Simulation summary

Task: estimate the PBE+D3(BJ) result for the platinum sulfide PtS$_2$ (space group P6$_3$/mmc, hexagonal).
Answer: mean density of states in a window of roughly ±0.2 eV centred on E$_F$ 0.589 states/eV per atom and energy difference ΔE with respect to the octahedral 1T phase 556.2 meV atom⁻¹

Q: What does DFT-PBE give for intermetallic Fe$_2$PtPd (space group P4/mmm, tetragonal)?
A: The magnetic moment per atom is 1.6 μB per atom.

When In0.5Ga0.5N (alloy, wurtzite, P63mc) is measured, the band gap is 1.75 eV (film, 295 K, optical absorption).
Q: What does GW (G₀W₀@PBE) give for InGaN2 (space group P-4m2)?
A: The calculated band gap is 0.9 eV.

Q: What does DFT-PBEsol give for Li$_2$HCl (space group R$\bar{3}$m, rhombohedral) (+3% uniaxial strain parallel to [1$\bar{1}$00])?
A: The strain energy E$_s$ is 1.514 meV atom⁻¹ and the σ (uniaxial, tension positive) is 1.196 GPa.

Task: estimate the SevenNet-0 (machine-learned potential) result for the strontium aluminum zirconium oxide SrAl$_2$ZrO$_6$ (space group I$\bar{4}$2m, tetragonal).
Answer: min. optical phonon freq. at Γ (imag. as negative) -210.1 1/cm

Task: estimate the DFT-r2SCAN result for BaSrHfTiO$_6$ (space group P4/nmm, tetragonal) (-0.75% (001) biaxial strain) (remark: doubtful).
Answer: hole effective mass m$_h$* harmonically averaged over directions 1.373 m_e

Q: What does DFT-PBEsol give for TiTaC2 (space group R-3m) (+3% biaxial strain in the (0001) plane, other dimensions held)?
A: The mean nearest-neighbour distance is 2.228 Å, the d$_{min}$(Ti–first shell) is 2.225 Å and the longest center-to-vertex distance in the Ti coordination polyhedron is 2.225 Å.

Q: What does PBE+U give for MnZnZrO4 (space group P4322)?
A: The average volume per atom is 13 Å³/atom.

Task: estimate the DFT (LDA) result for the scandium tin tantalum oxide ScSn$_2$TaO$_6$ (space group Pmm2, orthorhombic).
Answer: hole effective mass m$_h$* harmonically averaged over directions 0.532 m_e

Task: estimate the DFT (LDA) result for Si$_2$GeSn (space group P3m1, trigonal) (-3% uniaxial strain parallel to [11$\bar{2}$0]).
Answer: average transverse strain 0.691 %

Q: What does MACE-MPA-0 (machine-learned potential) give for KGdCo2O6 (space group #123) (remark: without LO-TO splitting)?
A: The highest Γ-point phonon frequency is 496 1/cm.

Q: What does DFT (LDA) give for a free-standing 2D crystal of Ge?
A: The mean in-plane stiffness (2D Young's modulus) is 60.16 N/m.

As measured, Ag2Se (P212121) at ambient pressure has a volume of 19.80 Å³/atom (diffraction).
Q: What does DFT (LDA) give for Ag2Se (space group Pn-3m) (at 0.5 GPa)?
A: The average volume per atom is 28 Å³/atom.

Q: What does SCAN give for intermetallic TiPdAgAl (space group F$\bar{4}$3m, cubic)?
A: The calculated band gap is 0.0 eV.

Q: What does DFT-PBEsol give for intermetallic TiCoAl (space group P3m1, trigonal)?
A: The average volume per atom is 14 Å³/atom.

As measured, unstrained Al4C3 (R-3m) has a band gap of 2.3 eV (single crystal, optical absorption).
Task: estimate the DFT-HSE06 result for rhombohedral Al4C3 (space group R-3m) (+3% biaxial strain in the (0001) plane, other dimensions held).
Answer: calculated band gap 2.1 eV